At the PET-OMat-S (machine-learned potential) level, Ta$_{6}$MnFeIr$_{8}$ in Immm, #71 shows a formation enthalpy of -0.6 eV/atom.
At the PBEsol level, neutral Sc$_{\mathrm{i}}$ in Sc$_{2}$TiGa$_{9}$ in P4/mmm, #123 (24-atom host supercell) shows a N(E) within ~0.4 eV of E$_{F}$ of 0.407 states/eV per atom.
According to WC, the (0 0 1) orthorhombic LaYO$_{3}$ surface (d$_{slab}$ = 8.8 Å) (remark: doubtful: it includes the strain energy of another functional's geometry) has a specific surface energy of 1.2 J m⁻².
According to r2SCAN, the (1 1 0) Hf$_{3}$Pd$_{5}$ surface in P4/mmm, #123 (d$_{slab}$ = 12.0 Å) has a work function of 4.2 eV.
According to HSE06, the (11$\bar{2}$0) ordered Hg$_{0.75}$Zn$_{0.25}$Te surface in R3m, #160 (d$_{slab}$ = 6.8 Å) has a calculated lowest direct bandgap of 1.607 eV.
At the PET-OMat-S (machine-learned potential) level, body-centered cubic Ag shows a mean atomic volume of 18 Å^3/atom. In the lab, Ag (Fm-3m) shows a volume of 17.06 Å³/atom (diffraction).
According to LDA, neutral Va$_{\mathrm{Mg}}$ (site 1 of 3) in Mg$_{3}$Cd$_{2}$Zn$_{2}$O$_{7}$ in Cm, #8 (pure-element reservoirs, 42-atom supercell) (remark: doubtful: it includes the strain energy of another functional's geometry) has a formation energy of 9.1 eV.
According to GW (G₀W₀@r2SCAN), a sheet of Sc2S3 in P-3m1 (2 layers) has a calculated lowest direct bandgap of 4.158 eV. Measurements on bulk Sc2S3 (Fddd) find a band gap of 2.78 eV.